Calculated properties

We ran DFT-r2SCAN on La2Rh3Ir2B4 (Fmmm) and found that its magnetic moment per atom is 0.00 μB/atom.
When MgMnSe2 (Pmma) is calculated with DFT-r2SCAN, the spin polarisation of the current along its most favourable direction is 0.0 %, the maximal altermagnetic spin-splitting energy is 0.00 eV, the avg. altermagnetic splitting ΔE$_{avg}$ is 0.000 eV and the stabilization energy of the best altermagnetic state over the best non-altermagnetic state is -1.2 meV per magnetic atom.
When BaTiO$_{3}$ (#14) is calculated with DFT-r2SCAN, the magnetic moment per atom is 0.00 μB/atom.
We ran r2SCAN+rVV10 on Nb$_{3}$O$_{5}$Cl$_{5}$ (#1) (no spin) and found that its calculated smallest direct band-gap energy E$_{g}$,dir is 3.00 eV.
We ran DD-RSH-CAM on NaBeP (P63/mmc) and found that its offset of the lowest direct gap above the band gap calculated with DD-RSH-CAM is 0.38 eV.
We ran DFT-r2SCAN on Cu$_{5}$Cd$_{2}$O$_{8}$ (#71) and found that its theoretical density is 5.51 g/cm3, its ΔE vs. competing phases is 108 meV atom⁻¹, its cohesion energy is 3.72 eV/atom and its density of states at the Fermi level is 0.24 per eV per atom.
When CdGa4As4S (R3m) is calculated with DFT-r2SCAN, the theoretical density is 5.17 g/cm3, the ΔE vs. competing phases is 7 meV atom⁻¹ and the cohesion energy is 3.20 eV/atom.
When Rh$_{2}$BeAl (#225) is calculated with DFT-r2SCAN, the magnetic moment per atom is 0.00 μB/atom.
When Sr$_{2}$AuH$_{6}$ (#139) is calculated with DFT-PBEsol, the atomic volume is 11.7 Å3/atom.
When AgN₂Cl₂ (Pnma) is calculated with DFT-PBEsol, the formation enthalpy is -0.22 eV/atom.
When Sc$_{2}$Pd$_{2}$Pb (#127) is calculated with DFT-r2SCAN, the atomic volume is 19.5 Å3/atom.
We ran DFT-r2SCAN on TaNi$_{3}$ (#221) and found that its atomic volume is 12.1 Å3/atom. Experimentally, TaNi3 (Pmmn) has a volume of 12.22 Å³/atom (diffraction).
When RbKNb2O6 (Cm) is calculated with r2SCANh, the calculated smallest direct band-gap energy E$_{g}$,dir is 3.98 eV, the theoretical density is 5.10 g/cm3 and the ΔE vs. competing phases is 18 meV atom⁻¹.
We ran r2SCAN+U on Mn2OF3 (Imma) and found that its magnetic moment per atom is 1.50 μB/atom.
We ran r2SCAN+rVV10 on Ba$_{3}$AgFeS$_{5}$ (#2) and found that its theoretical density is 4.58 g/cm3, its ΔE vs. competing phases is 43 meV atom⁻¹ and its cohesion energy is 4.65 eV/atom.
We ran r2SCAN+rVV10 on Cs$_{2}$NaP$_{7}$ (#9) and found that its formation enthalpy is -0.45 eV/atom.
When ThPtGe (#186) is calculated with r2SCAN, from the Fermi surface, the average unscreened plasma frequency is 1.77 eV.
We ran DFT-r2SCAN on ScNiGa (#194) and found that its formation enthalpy is -0.66 eV/atom.
When KNi2GeO6 (Cmcm) is calculated with r2SCAN+rVV10 (remark: the magnetic order is undecided), the maximum local magnetic moment is 0.48 Bohr magnetons, the magnetization is 0.09 T, the unsigned degree of spin polarisation at E$_{F}$ is 100 % and the energy by which FM order is favored over the best competing order is 0.0 meV per magnetic atom.
When CsCr$_{2}$F$_{6}$ (#19) is calculated with r2SCAN+U, the maximum local magnetic moment is 3.12 Bohr magnetons, the magnetization is 0.00 T and the energy by which FM order is favored over the best competing order is -2 meV per magnetic atom.
We ran DFT-PBE on Li$_{3}$FeP$_{2}$ (#224) and found that its atomic volume is 14.8 Å3/atom.
When Rb$_{3}$Ag$_{3}$Sb$_{2}$ (#166) is calculated with DFT-HSE06, the calculated smallest direct band-gap energy E$_{g}$,dir is 1.89 eV, the theoretical density is 4.88 g/cm3 and the ΔE vs. competing phases is -55 meV atom⁻¹.
When NaWO$_{3}$ (#204) is calculated with DFT-r2SCAN, the atomic volume is 11.5 Å3/atom. Experimentally, NaWO3 (Pm-3m) has a volume of 11.50 Å³/atom (diffraction).
We ran r2SCAN+rVV10 on Mn$_{5}$Fe$_{2}$S$_{8}$ (#6) and found that its theoretical density is 3.38 g/cm3, its ΔE vs. competing phases is 42 meV atom⁻¹ and its cohesion energy is 4.34 eV/atom.